Simulation summary

Calculations on tetragonal Pb3Sn2S3Se2(100) (I4mm, #107) (film 8.4 angstroms in thickness) with hybrid DFT (HSE06) yield a mean distance to the nearest neighbour of 2.717 Å, a distance between the film's outermost nuclei of 7.667 Å and a shortest distance between two atoms of 2.598 Å.
With hybrid DFT (HSE06), we obtain for K2S3 (Cmc21) a lattice constant a of 7.328 Å, a lattice constant b of 10.12 Å, a lattice constant c of 7.559 Å, a density of 2.066 g/cm³, a mean distance to the nearest neighbour of 2.514 Å and a shortest distance between two atoms of 2.071 Å. Measurements on it find a = 7.309, b = 9.914, c = 7.473 Å (diffraction, on the paper's own axes) and a density of 2.14 g/cm³.
Calculations on a neutral Fe monovacancy (VFe) in cubic HfFe2Ge (Fm-3m, #225) (32-atom supercell, referenced to the pure elements) with PET-OMat-S (machine-learned potential) yield a defect formation energy of 0.35 eV.
With MACE-MPA-0 (machine-learned potential), we obtain for orthorhombic BaAu(100) (Pnma, #62) (film 8.3 angstroms in thickness) a surface energy of 0.39 J/m².
Calculations on a neutral Cr monovacancy (VCr) in tetragonal LuCr4Al8 (I4/mmm, #139) (26-atom supercell, referenced to the pure elements) with MS-PBEl (remark: doubtful: it includes the strain energy of another functional's geometry) yield a defect formation energy of 0.54 eV.
With hybrid DFT (HSE06), we obtain for orthorhombic yttrium orthoferrite(100) (Pnma, #62) (film 5.5 angstroms in thickness) (remark: doubtful: the run may have ended in a false, metastable or unconverged electronic or spin state) a net moment of 0.60 μB per atom.
Calculations on orthorhombic CrRh5(010) (Cmmm, #65) (film 22.4 angstroms in thickness) with r2SCAN+rVV10 yield a work function of 5.02 eV.
Calculations on a freestanding sheet of monoclinic ScSb3Se4Te2 (Pm, #6) (layer count 2) with HSE06+D3 yield a cleavage energy of 0.32 J/m².
With optB88-vdW+U, we obtain for Zn substituting for Sn in pyrite-type SnO2 (Pa-3) (1 in 16) a net spin moment of the cell of 2 μB and a largest spin moment on one atom of 0.157 μB.
With DFT-PBEsol, we obtain for a neutral C interstitial in WPd4 (R-3m) (35-atom cell) a density of states within about 0.4 eV of the Fermi level of 0.964 states/eV per atom.
Calculations on triclinic ZrO2I2 (P-1, #2) with HSE06+D3 yield a density of 4.507 g/cm³, a mean distance to the nearest neighbour of 2.184 Å, a lattice constant a of 6.667 Å, a lattice constant b of 6.781 Å, a lattice constant c of 7.368 Å and a mean distance from O to its nearest neighbour of 1.459 Å.
With DFT-PBEsol, we obtain for tetragonal KAg2SbSe4(100) (I-42m, #121) (film 14.0 angstroms in thickness) (remark: doubtful: the cells may differ in a second way, such as a distortion that only some of them made, so their differences needn't come from the stated change) a theoretical band gap of 0.37 eV.
Calculations on Ag substituting for Al (next to 8 Al and 4 Ti) in TiAl2 (I41/amd) (1 in 16) with optPBE-vdW (remark: doubtful: it includes the strain energy of another functional's geometry) yield a substitution energy of 0.58 eV.
With DFT-PBEsol, we obtain for NiCuSb2 (P-3m1) a volume of 17.9 Å³ per atom. As measured, it has a volume of 18.26 Å³/atom (diffraction).
Calculations on monoclinic Rb3KCu2P2 (Pm, #6) with HSE12s yield a theoretical widest gap near the Fermi level of 1.869 eV and a theoretical gap between filled and empty levels of 1.869 eV.
Calculations on a (101)-oriented film of Sc2ZrGa2 (thickness ≈ 12 Å, indices referred to the ordered cell, Sn substituted for the outermost Ga) with hybrid DFT (HSE06) yield a density of states within about 0.2 eV of the Fermi level of 0.682 states/eV per atom.
With SOGGA11, we obtain for a neutral H interstitial in Nb14MoIn (P4/mmm) (32-atom cell, from the pure elements) (remark: doubtful: it includes the strain energy of another functional's geometry) a defect formation energy of -0.36 eV.
With DFT (r2SCAN), we obtain for monoclinic Cs3NaPb4 (Cm, #8) a lattice constant a of 14.90 Å, a lattice constant b of 22.32 Å and a lattice constant c of 9.518 Å.
With r2SCAN+D3(BJ), we obtain for Cl substituting for S (site 2 of 3) in Hf3Sn2S3Se7 (P3m1) (1 in 9) (remark: doubtful) a theoretical widest gap near the Fermi level of 0.500 eV.
Calculations on a neutral Ge monovacancy (VGe) (4-fold site) in tetragonal La2TiIr4Ge3 (P-4m2, #115) (30 atoms per supercell) with r2SCAN+SOC (remark: doubtful: the average over energy may be far from the value at the Fermi level itself, and can even change the other way) yield a density of states within about 0.4 eV of the Fermi level of 0.566 states/eV per atom.
Calculations on a neutral Fe monovacancy (VFe) in hexagonal Ca3FeN3 (P63/m, #176) (28-atom supercell, referenced to the pure elements) with PET-OMat-S (machine-learned potential) yield a defect formation energy of 2.98 eV.
With DFT-PBEsol, we obtain for trigonal Sr3Zr2PbO9 (P-3m1, #164) a mean electron mass of 0.65 electron masses.
With DFT (r2SCAN), we obtain for neutral antisite Mg on the Ag sublattice (MgAg) (site 1 of 3) in tetragonal Sr2MgAg4Ga3 (P-4m2, #115) (30-atom supercell, referenced to the pure elements) a defect formation energy of -0.02 eV.
Calculations on a W-for-Cr substitution (WCr) in hexagonal La2CrAl3 (P63/mmc, #194) (site fraction 1/6) with DFT (r2SCAN) yield a substitution energy of 0.70 eV.
With OFR2, we obtain for cubic Sc2RuNi (Fm-3m, #225) a density of states within about 0.2 eV of the Fermi level of 0.428 states/eV per atom and a mean Fermi velocity of 4.325 10⁵ m/s.
With DFT-PBEsol, we obtain for the (110) surface of Co3Pt2Al (P4/mmm) (7.6 Å film) a net moment of 0.83 μB per atom.
With DFT-PBEsol, we obtain for the (110) surface of Ag5Te2Se (C2/c) (8.7 Å film) an ionization potential of 5.25 eV.
Calculations on a Ta-for-Ti substitution (TaTi) in tetragonal TiRh4Zn2Al (P4/mmm, #123) (site fraction 1/4) with optB88-vdW (remark: doubtful: it includes the strain energy of another functional's geometry) yield a substitution energy of 0.50 eV.
With PET-OMat-S (machine-learned potential), we obtain for monoclinic RbSc5Te2Se6 (Cm, #8) a transverse speed of sound in a polycrystal of 2.056 km/s and an elastic Debye temperature of 224.1 K.
With DFT-PBEsol, we obtain for a neutral Be vacancy in CsBeBr3 (C2/m) (40-atom cell) a theoretical widest gap near the Fermi level of 3.498 eV and a theoretical gap between filled and empty levels of 0.731 eV.
Calculations on the (110) surface of Heusler ZrNi2In (Fm-3m) (6.6 Å film) with vdW-DF-C09 (remark: doubtful: it includes the strain energy of another functional's geometry) yield a surface energy of 2.05 J/m².
Calculations on monoclinic Mg2Cd3Te5(100) (C2, #5) (film 10.2 angstroms in thickness) with HSE03 yield a theoretical band gap of 1.70 eV. When Cd0.6Mg0.4Te (alloy, F-43m) is measured, the band gap is 2.35 eV (film, 5 K).